ordered BaPd2P0.5As1.5 (P4mm, No. 99), +1% (110) biaxial strain; PBE; lattice constant a 4.371 Å; lattice constant c 11.81 Å; density 7.037 g/cm³; mean distance to the nearest neighbour 2.707 Å; shortest distance from P to its first shell of neighbours 2.449 Å; longest distance from P to its first shell of neighbours 2.537 Å
HfSSe (P-3m1, No. 164); PBE+D3(BJ); lattice constant a 3.654 Å; lattice constant c 11.85 Å; density 7.019 g/cm³; mean distance to the nearest neighbour 2.601 Å [lab value: a = 3.682 Å (CdI2 type)]
Ti3SiO8 (C2/m, No. 12), +0.8% (001) biaxial strain; PBE; lattice constant a 9.110 Å; lattice constant b 5.873 Å; lattice constant c 4.513 Å; density 4.122 g/cm³; mean distance to the nearest neighbour 1.871 Å; shortest distance from Ti to its first shell of neighbours 1.929 Å
Mo3ReS6Se2 (P3m1, No. 156); PBE+D3(BJ); lattice constant a 3.160 Å; lattice constant c 24.46 Å; density 6.469 g/cm³; mean distance to the nearest neighbour 2.419 Å; shortest distance from S to its first shell of neighbours 2.365 Å; longest distance from S to its first shell of neighbours 2.403 Å
1T-TiSe2 (P-3m1), at 0.5 GPa; PBE+D3(BJ); lattice constant a 3.472 Å; lattice constant c 5.823 Å; density 5.622 g/cm³; mean distance to the nearest neighbour 2.537 Å; shortest distance from Ti to its first shell of neighbours 2.537 Å; longest distance from Ti to its first shell of neighbours 2.537 Å [lab value: TiSe2 (CdI2 type, P-3m1) at ambient pressure: a = 3.535 Å; TiSe2 (hexagonal, P-3m1) at ambient pressure: density 5.26 g/cm³]
BaErFe4O7 (P1, No. 1); PBE+U; lattice constant a 6.303 Å; lattice constant b 6.352 Å; lattice constant c 6.394 Å
ordered W0.5Mo0.5Te2 (P-6m2, No. 187); rev-vdW-DF2; lattice constant a 3.535 Å; lattice constant c 14.09 Å; density 8.606 g/cm³; mean distance to the nearest neighbour 2.734 Å; shortest distance from Te to its first shell of neighbours 2.731 Å; longest distance from Te to its first shell of neighbours 2.737 Å
In2ScGaO6 (R3, No. 146), uniaxial strain ε = -0.8% along [11-20]; PBE; lattice constant a 5.394 Å; lattice constant c 14.41 Å; density 6.078 g/cm³; mean distance to the nearest neighbour 2.044 Å; shortest distance from Ga to its first shell of neighbours 1.976 Å; longest distance from Ga to its first shell of neighbours 2.130 Å
Hf3Ti2MoN6 (Pm), -0.8% biaxial strain in the (010) plane; r2SCAN; lattice constant a 5.406 Å; lattice constant b 3.134 Å; lattice constant c 7.483 Å; density 10.63 g/cm³; mean distance to the nearest neighbour 2.135 Å; shortest distance from N to its first shell of neighbours 2.013 Å
Mo3ReS4Se4 (P-6m2); PBE+D3(BJ); lattice constant a 3.228 Å; lattice constant c 24.54 Å; density 6.884 g/cm³; mean distance to the nearest neighbour 2.451 Å; shortest distance from S to its first shell of neighbours 2.390 Å; longest distance from S to its first shell of neighbours 2.410 Å
WMo2S6 (Cm, No. 8), uniaxial strain ε = +1.5% along [010]; PBE+D3(BJ); lattice constant a 12.10 Å; lattice constant b 3.201 Å; lattice constant c 9.429 Å; density 6.029 g/cm³; mean distance to the nearest neighbour 2.397 Å; shortest distance from Mo to its first shell of neighbours 2.392 Å
ordered K0.5Li0.5NbO3 (R3m, No. 160), +0.8% (0001) biaxial strain; r2SCAN; lattice constant a 5.803 Å; density 3.454 g/cm³; mean distance to the nearest neighbour 1.929 Å; shortest distance from O to its first shell of neighbours 1.797 Å; longest distance from O to its first shell of neighbours 1.833 Å; strain normal to the (0001) plane -0.230 %
Cs2TiCl3Br3 (R3m, No. 160), P = 3 GPa; PBEsol; lattice constant a 7.022 Å; lattice constant c 17.10 Å; density 4.501 g/cm³; mean distance to the nearest neighbour 2.636 Å; shortest distance from Br to its first shell of neighbours 2.494 Å; longest distance from Br to its first shell of neighbours 2.494 Å
antiperovskite tetracobalt nitride, NM calculation; PBEsol; lattice constant a 3.630 Å; density 8.667 g/cm³; mean distance to the nearest neighbour 1.966 Å [lab value: Co4N (Pm-3m): a = 3.738 Å]
BaCoGaF7 (C2, No. 5); PBE+U; lattice constant a 10.93 Å; lattice constant b 9.983 Å; lattice constant c 5.668 Å; β of the conventional cell 117.7 °
TaNbO5 (Pm, No. 6), uniaxial strain ε = -1.5% along [001]; PBE; lattice constant a 3.881 Å; lattice constant b 3.878 Å; lattice constant c 6.738 Å; density 5.977 g/cm³; mean distance to the nearest neighbour 1.930 Å; shortest distance from O to its first shell of neighbours 1.872 Å
ordered SnGe1.5Si0.5N4 (Cm, No. 8), uniaxial strain ε = -1.2% along [001]; PBEsol; lattice constant a 10.30 Å; lattice constant b 5.939 Å; lattice constant c 5.929 Å; density 6.606 g/cm³; mean distance to the nearest neighbour 1.942 Å; shortest distance from N to its first shell of neighbours 1.886 Å
HfNbTi2Si4 (Pmmm, No. 47), +2% (001) biaxial strain; PBEsol; lattice constant a 3.690 Å; lattice constant b 4.532 Å; lattice constant c 7.414 Å; density 6.421 g/cm³; mean distance to the nearest neighbour 2.590 Å; shortest distance from Si to its first shell of neighbours 2.556 Å
Cu2SiP2 (Pmmm, No. 47); r2SCAN; lattice constant a 3.275 Å; lattice constant b 3.768 Å; lattice constant c 6.140 Å; density 4.759 g/cm³; mean distance to the nearest neighbour 2.346 Å; shortest distance from Cu to its first shell of neighbours 2.263 Å
NaCdSb (Pnma), +1.2% biaxial strain in the (100) plane; r2SCAN; lattice constant a 7.931 Å; lattice constant b 4.801 Å; lattice constant c 8.626 Å; density 5.200 g/cm³; mean distance to the nearest neighbour 3.018 Å; shortest distance from Cd to its first shell of neighbours 2.915 Å
SnGe2O6 (C2, No. 5), +2.4% (001) biaxial strain; r2SCAN; lattice constant a 9.367 Å; lattice constant b 5.058 Å; lattice constant c 5.791 Å; density 4.358 g/cm³; mean distance to the nearest neighbour 1.769 Å; shortest distance from O to its first shell of neighbours 1.738 Å
ordered Sn0.5Ge0.5Si2N4 (Pm, No. 6), +1% (001) biaxial strain; PBE; lattice constant a 7.957 Å; lattice constant b 3.065 Å; lattice constant c 7.988 Å; density 4.085 g/cm³; mean distance to the nearest neighbour 1.772 Å; shortest distance from Ge to its first shell of neighbours 1.876 Å
ordered GaP0.25As0.5Sb0.25 (Pmm2, No. 25); PBEsol; lattice constant a 4.046 Å; lattice constant b 4.047 Å; lattice constant c 11.41 Å; density 5.167 g/cm³; mean distance to the nearest neighbour 2.454 Å
YScTa2O8 (P2, No. 3), -1.6% (001) biaxial strain; PBEsol; lattice constant a 4.882 Å; lattice constant b 5.561 Å; lattice constant c 5.235 Å; density 7.307 g/cm³; mean distance to the nearest neighbour 1.959 Å; shortest distance from Ta to its first shell of neighbours 1.880 Å
SnReSSe3 (P3m1, No. 156), -1% (0001) biaxial strain; PBE+D3(BJ); lattice constant a 3.479 Å; lattice constant c 12.25 Å; density 7.423 g/cm³; mean distance to the nearest neighbour 2.587 Å; shortest distance from S to its first shell of neighbours 2.427 Å; longest distance from S to its first shell of neighbours 2.427 Å
VPtTe4 (C2/m); PBE+D3(BJ); lattice constant a 13.05 Å; lattice constant b 3.809 Å; lattice constant c 6.865 Å; density 8.528 g/cm³; mean distance to the nearest neighbour 2.694 Å; β of the conventional cell 120.3 °
Ta2NbWMo2 (Cmm2, No. 35), -1% (100) biaxial strain; r2SCAN; lattice constant a 3.251 Å; lattice constant b 4.576 Å; lattice constant c 13.34 Å; density 13.90 g/cm³; mean distance to the nearest neighbour 2.749 Å; shortest distance from Nb to its first shell of neighbours 2.756 Å
ZrTiNbN3 (Imm2, No. 44), -1.6% (001) biaxial strain; PBEsol; lattice constant a 3.041 Å; lattice constant b 4.324 Å; lattice constant c 9.455 Å; density 7.320 g/cm³; mean distance to the nearest neighbour 2.140 Å; shortest distance from Ti to its first shell of neighbours 2.094 Å
Mo12NiSi3 (Pmmm, No. 47); PBE; lattice constant a 4.900 Å; lattice constant b 4.901 Å; lattice constant c 9.806 Å
ordered Ta0.25Nb0.75As0.5P0.5 (Cm, No. 8), uniaxial strain ε = +1.6% along [100]; PBE; lattice constant a 12.28 Å; lattice constant b 3.368 Å; lattice constant c 6.835 Å; density 8.236 g/cm³; mean distance to the nearest neighbour 2.567 Å; shortest distance from Nb to its first shell of neighbours 2.545 Å
Sr3Zr3In2N2 (P-4m2); PBEsol; lattice constant a 4.782 Å; lattice constant c 9.572 Å; density 6.026 g/cm³; mean distance to the nearest neighbour 2.523 Å
BaNi2As2 (C2/m, No. 12), +2% (001) biaxial strain; PBE; lattice constant a 12.70 Å; lattice constant b 4.253 Å; lattice constant c 4.148 Å; density 6.388 g/cm³; mean distance to the nearest neighbour 2.587 Å; shortest distance from Ba to its first shell of neighbours 3.507 Å